First-principles data

crystal, space group, functional, remark, mean atomic volume [Å3/atom], observed
Mg2TiSn3O10, Cm, SevenNet-l3i5 (machine-learned potential), -, 13.1, -
VWO5, Pmma, PBE, -, 11.9, -
gallium(II) sulfide (GaS), R-3m, PET-OMAD-S+D3(BJ) (machine-learned potential), -, 20.2, GaS (P63/mmc): volume = 21.57 Å³/atom (diffraction)
SnSi3GeC3, Cm, PBEsol, -, 14.2, -
sinoite (disilicon dinitride oxide), -, LDA, -, 11.8, volume = 11.70 Å³/atom (diffraction)
GaAl3PSb2As, Pm, PET-OMAD-S (machine-learned potential), -, 25.0, -
GaAlS3, C2/m, CHGNet 0.3.0 (machine-learned potential), -, 19.3, -
MnZrO3, R3c, PBE, not the ground state, 12.4, -
NiCu, P-6m2, EAM (force field), -, 11.5, -
Ba2SrTi3O9, P3m1, PBE, -, 13.1, -
Pt3Se4Te2, C2/m, PBEsol, doubtful: it relaxed to a cell whose proportions differ from the given one's by over 8%, 21.9, -
HfTiGe2O8, Immm, r²SCAN, -, 10.4, -
SnGeSSe, Pm, LDA, -, 22.5, -
Ge2SeTe, Cm, CHGNet 0.3.0 (machine-learned potential), -, 26.1, -
Mg3Zn2HgO6, C2, PBEsol, -, 12.6, -
PdNiSi2, Pmn21, PBEsol, -, 13.3, -
AlCu, P4/mmm, SevenNet-l3i5 (machine-learned potential), doubtful: it relaxed to a cell whose proportions differ from the given one's by over 8%, 13.4, AlCu (C2/m): volume = 14.03 Å³/atom (diffraction)
HfNb2CN2, Imm2, PET-OMat-S (machine-learned potential), -, 11.5, -
SnSiGe2, R3m, PBE, -, 25.8, -
Cu5NiAl2, Pn-3m, PET-OMat-S (machine-learned potential), -, 12.2, -
Al3In3Ga2P6As2, P1, PBEsol, -, 22.7, -
Sn2GeSe6, C2/m, PET-OMAD-S+D3(BJ) (machine-learned potential), -, 22.5, -
GeBi2Te4, R3m, rev-vdW-DF2, -, 32.6, GeBi2Te4 (R-3m): volume = 29.61 Å³/atom (diffraction)
silver copper sulfide (AgCuS), Cmcm, PBEsol, -, 17.6, volume = 18.00 Å³/atom (diffraction)
Sc4Au4Sn3Ge, P-43m, SCAN, -, 21.4, -
WMoSe4, Pmma, PET-OMat-S+D3(BJ) (machine-learned potential), -, 19.9, -
NaAg2BiTe4, Fmm2, LDA, -, 34.7, -
Hg2As3I, C2/c, PET-OMat-S (machine-learned potential), -, 28.7, -
CoNiCu, P3m1, PBEsol, -, 10.7, -
BeZnO2, I-42d, MACE-MPA-0 (machine-learned potential), -, 9.3, -
zinc gallate spinel, -, GFN1-xTB (tight binding), -, 11.7, -
tantalum monoboride (TaB), Fm-3m, PBE, -, 12.1, TaB (Cmcm): volume = 11.21 Å³/atom (diffraction)